Within DFT (r2SCAN), Cd₅S₂Se₂Te(100) surface (Imm2) (6.4 Å film) (remark: doubtful: it includes the strain energy of another functional's geometry) is found to have a surface energy per unit area of 0.38 J m-2.
Within DFT-PBE, the (10-10) surface of lonsdaleite (C) (P63/mmc) (17.4 Å film, hydrogen-capped) is found to have a surface formation energy with respect to the bulk and H₂ molecules of -0.733 J m-2.
Be₂CaAsP (C2/m) was studied in PET-OMat-S (machine-learned potential), where its transverse elastic wave velocity in the polycrystal equals 3.926 km s⁻¹ and its Debye temperature (elastic) equals 503.6 K.
In2GaP3 (Imm2) was studied in rSCAN (remark: doubtful: it includes the strain energy of another functional's geometry), where its ΔEf equals -0.41 eV atom⁻¹.
hexagonal La₂O₃ was studied in DFT (r2SCAN), where its ΔEf equals -3.76 eV atom⁻¹. As measured, it has a formation enthalpy of -1793.7 kJ/mol (A-type, 298 K).
Within DFT-PBEsol, HgCd₂F₆(100) surface (Immm) (5.8 Å film) is found to have a surface energy per unit area of 0.55 J m-2.
Fe-site Zn (site 3 of 4) in Ni₃Fe₅ (C222) (under +2% of biaxial strain in the (001) plane ({110} on the underlying cubic axes), 20% Zn) was studied in DFT-PBEsol, where its density of states within about 0.4 eV of the Fermi energy equals 0.959 states/eV per atom, its spin polarisation near the Fermi level equals -48.02 %, its total spin moment per cell equals 11.54 Bohr magnetons and its maximum atom-resolved spin moment equals 2.558 Bohr magnetons.
Within DFT (r2SCAN), a (001)-oriented surface of rutile (TiO₂) (5.9 Å film) (remark: doubtful: it includes the strain energy of another functional's geometry) is found to have a surface energy per unit area of 1.26 J m-2. When TiO2 (rutile, P42/mnm) is measured, the mean surface energy is 2.2 J/m² (calorimetry).
Within DFT-PBEsol, CoLiPO₄(100) surface (I4̄) (11.9 Å film) is found to have an EA of 5.28 eV.
Within optB88-vdW, a freestanding sheet of orthorhombic GeS (2 layers) is found to have an EA of 3.28 eV. When GeS (Pnma) is measured, the electron affinity is 4.11 eV (photoemission ionisation energy minus band gap).
Within PET-MAD-S 1.6 (machine-learned potential), NbCsF₆ (R3̄) is found to have a ΔEf of -3.45 eV atom⁻¹.
fcc In(110) surface (10.1 Å film) was studied in PET-OMAD-S (machine-learned potential), where its surface energy per unit area equals 0.47 J m-2. Experiment gives In (I4/mmm) a mean surface energy of 0.63 J/m² (generally measured just below the melting point).
Within MS2, GaAlN₂ (Cm) (remark: doubtful: it includes the strain energy of another functional's geometry) is found to have a ΔE_mix vs. P63mc GaN and P63mc AlN of -3.059 meV per atom.
Within DFT-PBEsol, Pd2TeSe3 (P21) is found to have a unit-cell edge length a of 6.261 angstrom, a cell parameter along the b axis of 6.251 angstrom, a lattice constant c of 6.270 angstrom, a mass density of 7.814 g/cc, an average nearest-neighbor distance of 2.560 angstrom and an interaxial angle β in the conventional cell of 90.91 °.
Within PET-OMat-S (machine-learned potential), InSbTe₃(010) surface (Cc) (8.2 Å film) is found to have a surface energy per unit area of 0.10 J m-2.
Within PET-MAD-S 1.6 (machine-learned potential), zinc-blende HgSe is found to have an aggregate compressional wave velocity VP of 2.840 km s⁻¹, a transverse elastic wave velocity in the polycrystal of 1.273 km s⁻¹ and a Debye temperature (elastic) of 137.9 K. Experimentally, it has a Debye temperature of 151 K (zincblende, from elastic constants, low-temperature limit).